Computed values

Compound	Space group	Case	experimental value	Theory	Remark	Result
(001)-oriented Ru5PdGa6 surface	Immm	6.4 Å thick	-	HSE12s	doubtful	DOS within ~0.2 eV of EF 0.465 states/eV per atom
Zr2Co2Sn	Cmmm	(100) surface, 5.8 Å film	-	v2-sregTM	-	DOS within ~0.2 eV of EF 0.953 states/eV per atom
Sr5Ca2	C2/c	(100) surface, 9.1 Å film	-	SOGGA	doubtful	DOS within ~0.2 eV of EF 1.552 states/eV per atom
(010)-oriented MoIr2 surface	Cmcm	14.3 Å thick	-	MS-B86bl	-	DOS within ~0.2 eV of EF 0.974 states/eV per atom
(100)-oriented CaBe2Ge2-type CeNi2As2 surface	-	4.2 Å thick	-	r2SCAN meta-GGA	-	DOS within ~0.2 eV of EF 1.336 states/eV per atom
Y6Al2C	Fm-3m	(111) surface, 22.1 Å film	-	r2SCAN+SOC	-	DOS within ~0.2 eV of EF 0.651 states/eV per atom
Pt2Ni	I4/mmm	(100) surface, 5.4 Å film	-	r2SCAN meta-GGA	-	DOS within ~0.2 eV of EF 0.856 states/eV per atom; spin polarisation near the Fermi level -25.52 %; largest local magnetic moment (spin contribution) 1.199 μ_B
Pd2NiAu	R-3m	(11-20) surface, 8.3 Å film	-	r2SCAN+rVV10	-	DOS within ~0.2 eV of EF 0.587 states/eV per atom; spin polarisation near the Fermi level -51.70 %; largest local magnetic moment (spin contribution) 1.188 μ_B
Fe7Ir	I4/mmm	(100) surface, 10.1 Å film	-	r2SCAN meta-GGA	-	DOS within ~0.2 eV of EF 0.690 states/eV per atom; spin polarisation near the Fermi level -60.77 %; largest local magnetic moment (spin contribution) 3.104 μ_B
RhPd5	P4/mmm	-	-	MS-B86bl	-	DOS within ~0.2 eV of EF 1.858 states/eV per atom
TbCuSb2	P4/nmm	-	ordered moment = 7.8 μB (for Tb, 1.4 K, neutron powder diffraction)	r2SCAN meta-GGA	-	DOS within ~0.2 eV of EF 1.677 states/eV per atom; spin polarisation near the Fermi level -82.00 %; largest local magnetic moment (spin contribution) 5.771 μ_B
(110)-oriented V3W5 surface	P4/mmm	6.5 Å thick	-	GGA-PBEsol	-	DOS within ~0.2 eV of EF 1.139 states/eV per atom